DFT results

2H-WSe2 (space group P63/mmc), -1% biaxial strain in the (0001) plane by GFN1-xTB (tight binding) (remark: without LO-TO splitting) => ω_max(Γ) 314 1/cm [observed: unstrained WSe2 (P63/mmc): highest zone-centre phonon = 310 cm⁻¹ (resonant Raman scattering)]
rocksalt silver(I) chloride by SCAN (remark: without LO-TO splitting) => ω_max(Γ) 119 1/cm [observed: highest zone-centre phonon = 119 cm⁻¹ (25 K, far-infrared reflection)]
NaYSi2O6 (space group P4/mmm) by SevenNet-l3i5 (machine-learned potential) (remark: without LO-TO splitting) => ω_max(Γ) 879 1/cm
zincblende cadmium(II) oxide, +2% biaxial strain in the (110) plane by MACE-MPA-0 (machine-learned potential) (remark: without LO-TO splitting) => ω_max(Γ) 303 1/cm [observed: unstrained CdO (rocksalt, Fm-3m): highest zone-centre phonon = 262 cm⁻¹ (infrared measurements)]
ordered Mg0.5Zn0.5O (space group R-3m), +1% uniaxial strain along [11-20] by DFT (PBEsol) (remark: without LO-TO splitting) => ω_max(Γ) 610 1/cm
ScPb2TaO6 (space group Amm2), +0.5% uniaxial strain along [001] by MACE-MPA-0 (machine-learned potential) (remark: without LO-TO splitting) => ω_max(Γ) 711 1/cm [observed: unstrained ScPb2TaO6 (Fm-3m): highest zone-centre phonon = 830 cm⁻¹ (Raman scattering)]
Ta2MoN3 (space group P-6) by PET-OMat-S (machine-learned potential) (remark: without LO-TO splitting) => ω_max(Γ) 661 1/cm
ordered Cd0.5Zn0.5S (space group P3m1), on the lattice of CdZnSe2 by PET-MAD-S 1.6 (machine-learned potential) (remark: without LO-TO splitting) => ω_max(Γ) 267 1/cm
Li2CdTa2O7 (space group I4/mmm) by MACE-MPA-0 (machine-learned potential) (remark: without LO-TO splitting) => ω_max(Γ) 762 1/cm
WMo2Si6 (space group C222) by DFT (PBEsol) (remark: without LO-TO splitting) => ω_max(Γ) 422 1/cm
ordered CuSn0.5Si0.5O2 (space group P-3m1) by SevenNet-l3i5 (machine-learned potential) (remark: without LO-TO splitting) => ω_max(Γ) 644 1/cm
ThIr2Si2 (space group P4/nmm), +3% biaxial strain in the (001) plane by r2SCAN meta-GGA (remark: without LO-TO splitting) => ω_max(Γ) 426 1/cm
B2 InY (space group Pm-3m), on the lattice of MgY by optB88-vdW (remark: without LO-TO splitting) => ω_max(Γ) 114 1/cm
rutile hafnia (space group P42/mnm) by DFT-LDA (remark: without LO-TO splitting) => ω_max(Γ) 818 1/cm [observed: HfO2 (monoclinic, P21/c): highest zone-centre phonon = 774 cm⁻¹ (highest Raman-active mode, Raman spectroscopy)]
γ-molybdenum monocarbide, at 12 GPa by RPBE (remark: without LO-TO splitting) => ω_max(Γ) 621 1/cm
Co3PdSi8 (space group Cmmm) by SevenNet-l3i5 (machine-learned potential) (remark: without LO-TO splitting) => ω_max(Γ) 380 1/cm